Simulation summary

According to PBEsol+D3, ordered Si<sub>0.5</sub>Ge<sub>2.5</sub>N<sub>4</sub> (R-3m) has a calculated E<sub>gap</sub> of 2.00 eV. According to LDA, Li<sub>2</sub>ZrRh<sub>4</sub>Bi (R-3m) has a DOS within ~0.4 eV of E<sub>F</sub> of 0.338 states/eV per atom. According to WC, Si substituting for Ga (site 2 of 3) in InGa3O6 (Cm) (16.7% Si) has a calculated max. energy gap near E<sub>F</sub> of 1.520 eV and a calculated highest occupied to lowest unoccupied eigenvalue gap of 0.000 eV. Measurements on In0.5Ga1.5O3 (alloy, monoclinic beta-Ga2O3 type (dominant), C2/m) find a band gap of 4.55 eV (film). At the AM05 level, Sr<sub>6</sub>GaN<sub>5</sub> (P6<sub>3</sub>/mcm) shows a calculated highest occupied to lowest unoccupied eigenvalue gap of 0.633 eV. According to PBE, the Fe<sub>2</sub>CoNi (1 0 0) surface (I-4m2) (3.5 Å thick) has a work function φ of 4.23 eV. According to PBE, a (11-20) slab of NaYO<sub>2</sub> (sodium yttrium oxide) (R-3m) (5.1 Å thick) has a γ<sub>surf</sub> of 1.52 J m-2. According to LDA, GeSi<sub>4</sub>C (Cm) has a DOS within ~0.2 eV of E<sub>F</sub> of 0.071 states/eV per atom. According to PET-OMAD-S (machine-learned potential), a neutral Si-on-C antisite (next to 1 Hf and 3 Si) in HfSiC2 (P3m1) (32-atom cell, from the pure elements) has a formation enthalpy of 1.27 eV. At the PBEsol level, BaCuO<sub>2</sub> (barium cuprate) (Cmcm) shows a ΔE<sub>f</sub> of -1.75 eV atom⁻¹. At the PBE level, WSiC<sub>2</sub> (P6<sub>3</sub>mc) (remark: doubtful: it includes the strain energy of another functional's geometry) shows a ΔE<sub>f</sub> of 0.28 eV atom⁻¹. According to rev-vdW-DF2, W substituting for Nb in NbSSe (P-3m1) (1 in 8) has a substitutional energy of 0.94 eV. According to r2SCAN, the anatase-type iridium dioxide (1 1 0) surface (8.2 Å thick) has a DOS within ~0.2 eV of E<sub>F</sub> of 0.582 states/eV per atom. According to PBEsol, the C14 zirconium dialuminide (10-10) surface (P6<sub>3</sub>/mmc) (9.1 Å thick) has a DOS within ~0.2 eV of E<sub>F</sub> of 0.613 states/eV per atom. According to PBEsol, an aluminum-on-zinc substitution in ZnN<sub>2</sub>O<sub>6</sub> (Pa-3) (substituted fraction x = 1/4) has a total magnetization of the cell of 0.998 μ_B and a largest local spin magnetic moment μ<sub>spin</sub> of 0.071 μ_B. At the HSEsol level, black orthorhombic caesium lead iodide shows a calculated minimum vertical band gap of 3.209 eV. At the LDA (VWN) level, TiFe<sub>2</sub>Ni<sub>3</sub>O<sub>8</sub> (C2/m) (remark: doubtful) shows a net magnetization of 0.29 Bohr magnetons per atom. In experiments on Ni1.5FeTi0.5O4 (alloy, spinel, Fd-3m), the saturation moment per atom is 0.207 μB (from measurements above 20 K).